compound	symmetry	case	expt.	functional	remark	result
monoclinic Cs₄HCl₂Br	#10	Rb incorporated on the Cs sublattice (next to 2 Br, 3 Cl and 1 H), 1 in 16	-	DD-RSH-CAM	-	computed max. energy gap near EF 6.193 eV; computed energy separation between the highest filled and lowest empty states 6.193 eV
cubic Li₈Te₃S	#221	-	-	PBEsol	-	density ρ 3.195 g/cm^3; mean NN distance 2.615 Å; lattice parameter a 6.253 Å; average distance between S and its 8 nearest neighbours 2.568 Å; average distance between Te and its 8 nearest neighbours 2.757 Å
monoclinic Zn₄SSe₃ (010) surface	#8	5.9 Å film	-	r2SCAN	-	γ_surf 0.48 J m⁻²
hexagonal HfFePd₆	#194	Au incorporated on the Pd sublattice (site 2 of 2), 1 in 24	-	r2SCAN	-	substitution energy 0.28 eV
tetragonal In₂GaAsSb₂ (100) surface	#119	6.6 Å film	-	MACE-MPA-0 (machine-learned potential)	-	γ_surf 0.43 J m⁻²
cubic LuB₁₂ (001) surface	#225	11.1 Å film	bulk LuB12 (Fm-3m): band gap = 0 eV (a metal, no gap)	MS1	-	computed E_gap 0.00 eV
corundum-type Ti₂O₃	-	-	-	LDA	-	density of states within about 0.4 eV of the Fermi energy 0.602 states/eV per atom
orthorhombic Pb₅Se₂Te₃ (100) surface	#71	6.7 Å film	-	LDA	doubtful: it includes the strain energy of another functional's geometry	γ_surf 0.54 J m⁻²
Sr4Ti3O10	I4/mmm	In substituting for Sr (9-fold site), 12.5% In	-	r2SCAN	doubtful: the result may have an error that comes from the set-up or the analysis	mean dopant–neighbour distance over the 9 closest atoms 2.585 Å
Ta4W5Mo	P4/mmm	-	-	PBEsol	-	elastic stiffness c33 439.3 GPa; elastic stiffness c44 94.05 GPa; Poisson's ratio from the Hill-averaged bulk and shear moduli 0.332; polycrystalline longitudinal sound velocity 4.807 km s⁻¹; vt (polycrystal) 2.412 km s⁻¹; Debye temperature from elastic wave velocities 317.7 K
hexagonal Ti₆TaAlC₄	#187	-	-	mBEEF	-	density of states within about 0.4 eV of the Fermi energy 0.452 states/eV per atom
rhombohedral Y₈PtSe₃S₄	#166	neutral S on the Se site, 32-atom cell	-	LDA	-	density of states within about 0.4 eV of the Fermi energy 0.476 states/eV per atom
trigonal RbTlS (112̄0) surface	#156	4.3 Å film	-	r2SCAN	-	VBM depth below vacuum 3.74 eV
monoclinic In₅N₂PAs₂	#8	Sb incorporated on the As sublattice, 1 in 6	-	r2SCAN	-	lattice parameter a 6.812 Å; unit cell dimension b 20.28 Å; c lattice constant 3.966 Å; mean dopant–neighbour distance over the 4 closest atoms 2.741 Å; relative change in volume per atom 1.481 %
Sc4Rh2PdZn	R-3m	Zr substituting for Sc (next to 1 Pd, 4 Rh and 3 Zn), 1 in 16	-	SevenNet-l3i5 (machine-learned potential)	-	substitution energy 0.40 eV
trigonal VTe₂	#164	Ti incorporated on the vanadium sublattice, 1 in 9	-	r2SCAN	-	density of states within about 0.4 eV of the Fermi energy 0.606 states/eV per atom; spin polarization ratio near the Fermi energy 62.60 %; total magnetic moment per cell 11.14 μB; largest on-site spin moment 1.706 μB
HfAgGe2	P4/nmm	(101) surface, 7.1 Å film	-	r2SCAN	-	density of states within about 0.2 eV of the Fermi energy 0.381 states/eV per atom
hexagonal La₃CoGaS₇	#173	neutral Cu interstitial, 24-atom cell	-	AM05	-	total magnetic moment per cell 5 μB; largest on-site spin moment 2.054 μB
monoclinic BiBO₃ (001) surface	#14	7.9 Å film	-	r²SCAN+D3(BJ)	-	computed E_gap 3.73 eV
ScTi2InC	P2/m	Ta substituting for Sc, 1 in 6	-	r²SCAN+SOC	-	density of states within about 0.4 eV of the Fermi energy 0.655 states/eV per atom
monoclinic FeIr₄Rh₃ (010) surface	#12	5.4 Å film	-	PBEsol	-	magnetic moment 0.34 μB/atom
tetragonal Pd₈Te	#139	-	-	HISS	-	computed E_gap 0.00 eV
RbNaTlBi	-	(112̄0) thin film, about 11 Å thick (on the ordered crystal's own axes), with In for the outermost Na	-	r2SCAN	-	computed minimum vertical band gap 0.571 eV
tetragonal Nb₂CoIrPb₂	#115	-	-	SevenNet-0 (machine-learned potential)	-	VRH shear modulus G 19.50 GPa; Hill-averaged Young's modulus 55.94 GPa; ΔH_mix relative to NbIrPb (F4̄3m) and NbCoPb (F4̄3m) 16.67 meV/atom; Poisson's ratio from the Hill-averaged bulk and shear moduli 0.434; polycrystalline longitudinal sound velocity 3.772 km s⁻¹; vt (polycrystal) 1.286 km s⁻¹
tetragonal TaVFe	#125	-	-	MACE-MPA-0 (machine-learned potential)	-	VRH shear modulus G 57.20 GPa; Hill-averaged Young's modulus 153.9 GPa; elastic stiffness c11 263.9 GPa; elastic stiffness c12 141.5 GPa; elastic stiffness c13 110.6 GPa; elastic stiffness c33 241.2 GPa
rhombohedral Sc₂BiSe	#160	neutral missing Se atom, 28-atom cell	-	r2SCAN	-	density of states within about 0.4 eV of the Fermi energy 0.599 states/eV per atom
hexagonal TiPd₂In	#194	-	-	r2SCAN	-	computed E_gap 0.00 eV
orthorhombic Mg₃Ga₂Al (010) surface	#72	21.3 Å film	-	HSE06	doubtful: it includes the strain energy of another functional's geometry	γ_surf 0.69 J m⁻²
orthorhombic Cs₂SnBrCl₃I₂	#42	-	-	PBEsol	-	formation energy from the elements -1.39 eV/atom
orthorhombic Sc₄SnSe₂S	#74	-	-	r2SCAN	-	cell volume per atom 21.1 Å^3/atom
monoclinic Bi₂Ti₂O₇	#12	-	-	r2SCAN	-	average electron effective mass 1.07 m_0
ZrSiP2	Pm	-	-	PET-OMat-S (machine-learned potential)	-	B0 107 GPa